Simulation summary

compound, symmetry, case, functional, remark, result, experiment
ordered In0.5Ga0.5P0.25As0.75, No. 9, "P1-ordered, unlike-pair fraction 58%", HSE, -, mass per unit volume 5.204 g/cc; ⟨d_NN⟩ 2.475 Å; cell parameter a 14.28 Å; length of lattice vector b 8.274 Å; c 8.260 Å; β (conventional cell) 125.2 °, -
In2 O4 Yb1, No. 12, applied [0001]–[1-100] shear of +4.5%, PET-OMat-S (machine-learned potential), -, energy relative to the unstrained structure 3.686 meV per atom; shear stress component 1.705 GPa, -
B5 N4 Sb1, No. 44, with the lattice vectors of B5N4As, r²SCAN, -, ⟨d_NN⟩ 1.599 Å; average Sb-site bond length (4 nearest neighbors) 2.106 Å, -
MgYRh2Si2, P-3m1, -, r²SCAN+SOC, -, formation enthalpy -0.9 eV atom⁻¹, -
Ti2TaVN2, P4mm, -1.5% biaxial strain in the (100) plane, GGA-PBEsol, -, density of states N(E) averaged over approximately E_F ± 0.2 eV 0.460 states/eV per atom; energy relative to the unstrained structure 7.404 meV per atom; ⟨σ_∥⟩ (tension positive) -6.538 GPa, -
rutile VO2, -, under uniaxial strain of -2.4% in the [110] direction, SevenNet-l3i5 (machine-learned potential), doubtful: it relaxed to a cell whose proportions differ from the given one's by over 8%, average volume per atom 10 Å3/atom, unstrained VO2 (P42/mnm): volume 9.77 Å³/atom (diffraction)
Cs2 Hg1 Se2, No. 12, "biaxial ε_∥ = +1.2%, (001) plane", GGA-PBEsol, -, maximum first-shell bond length around mercury 2.434 Å; (001) out-of-plane strain -0.924 %, -
C12H20CoN2O12, No. 12, P = 1 GPa, rVV10, -, lowest zone-centre optic mode frequency (negative when imaginary) -728.6 cm⁻¹, -
Ag1 Cu1 K2 Te2, No. 187, -, GGA-PBEsol, -, cell parameter a 4.579 Å; c 9.787 Å; mass per unit volume 4.717 g/cc; ⟨d_NN⟩ 2.960 Å, -
Pb2Sn2MgTe5, R3m, -, GGA-PBEsol, -, formation enthalpy -0.4 eV atom⁻¹, -
Bi1 O6 Sc1 Ti2, No. 107, -, WC, -, density of states N(E) averaged over approximately E_F ± 0.2 eV 0.273 states/eV per atom; spin polarization near the Fermi level 64.27 %; largest local magnetic moment (spin contribution) 0.748 Bohr magnetons, -
Cu2 Pt6 Zn1, No. 69, -, GGA-PBEsol, -, average volume per atom 14 Å3/atom, -
F6 K1 Ru1 Tl1, No. 216, -, r²SCAN, -, average volume per atom 16 Å3/atom, -
O3 Sc2, No. 164, -, DFT-LDA, -, calculated energy band gap 3.5 eV, O3 Sc2 (Ia-3): band gap 5.7 eV
Bi2 N2 O2 Si1, No. 164, -, GGA-PBEsol, -, calculated lowest direct bandgap 1.050 eV, -
Al4 As5 In2 Sb1, No. 156, "biaxial ε_∥ = +1%, (0001) plane", HSE, -, average volume per atom 26 Å3/atom, -